Simulation summary

With r²SCAN, we obtain for a 2D sheet of As4P3I3 (isotropic in-plane strain of +1%) (remark: doubtful) an ionization energy of 5.57 eV.

With GW (G₀W₀@PBE), we obtain for hexagonal Ge2Sb2Te5 (P-3m1) a calculated minimum vertical band gap of 0.537 eV. Measurements on it find an optical gap of 0.5 eV (hexagonal).

With PBEsol+D3(BJ), we obtain for BaS2 (Cmmm, #65) a calculated minimum vertical band gap of 1.314 eV.

Calculations on ordered In0.25Ga0.5Al0.25P (Pm, #6) (+1.5% (010) biaxial strain) with PBE yield an E_strain of 4.585 meV/atom and a direction-averaged in-plane stress σip (positive for tension) of 2.265 GPa.

Calculations on ordered Si0.5Ge2.5N4 (Pm, #6) (-0.8% (001) biaxial strain) with r²SCAN yield an E_strain of 2.099 meV/atom and a direction-averaged in-plane stress σip (positive for tension) of -3.214 GPa.

Calculations on TiO2 (P3221, #154) with HSE06 yield a calculated minimum vertical band gap of 5.085 eV. Experiment gives TiO2 (anatase, I41/amd) a smallest direct gap of 3.5 eV.

Calculations on BaHgSe2 (R-3m, #166) with PBE (remark: without LO-TO splitting) yield a highest-frequency Γ mode without LO–TO splitting of 243 cm-1.

With PBEsol, we obtain for Mn2Ni4ZnSi (R-3m, #166) a density of electronic states g(E) within roughly 0.2 eV on either side of the Fermi level of 0.619 states/eV per atom, a spin polarization around the Fermi energy of -23.63 % and a maximum local spin moment of 3.145 μ_B.

With PBEsol, we obtain for NbWS4 (P-6m2, #187) (remark: doubtful: it includes the strain energy of another functional's geometry) a formation energy of -1.02 eV/atom.

With RPBE, we obtain for SnHgZnO3 (Cm, #8) (under 8 GPa pressure) a density of electronic states g(E) within roughly 0.2 eV on either side of the Fermi level of 0.044 states/eV per atom.

Calculations on sarcopside-type Ni3P2O8 (P21/c) (at 6 GPa) with HSE06 yield a calculated bandgap energy of 4.92 eV. In experiments on Ni3P2O8 (P21/c) at ambient pressure, the band gap is 4.74 eV (powder, diffuse reflectance).

With WC, we obtain for Rb2LiLuCl6 (R-3m, #166) (at the lattice parameters of Cs2LiLuCl6) a hole effective mass mh* harmonically averaged over directions of 1.775 m₀.

Calculations on SC16 GaAs (Pa-3, #205) with GFN1-xTB (tight binding) (remark: without LO-TO splitting) yield a highest-frequency Γ mode without LO–TO splitting of 230 cm-1. Measurements on GaAs (F-43m) find a highest zone-centre phonon of 268.2 cm⁻¹ (far-infrared ellipsometry).

With PBE, we obtain for Zn2PbSn (Pm, #6) (+1% (001) biaxial strain) a unit-cell parameter a of 4.198 Å, a b of 4.208 Å, a unit-cell edge length c of 5.613 Å, a mass per unit volume of 8.182 g/cc, a mean nearest-neighbor separation of 2.781 Å and a smallest first-neighbour distance of tin of 2.960 Å.

With PET-OMat-S (machine-learned potential), we obtain for SnAl3 (Cmmm, #65) a volume of 19.8 A^3/atom.

With MACE-MPA-0 (machine-learned potential), we obtain for Pt2NiGe2 (Amm2, #38) (-0.5% [100] uniaxial strain) an E_strain of 0.171 meV/atom and a uniaxial tensile stress (negative in compression) of -0.717 GPa.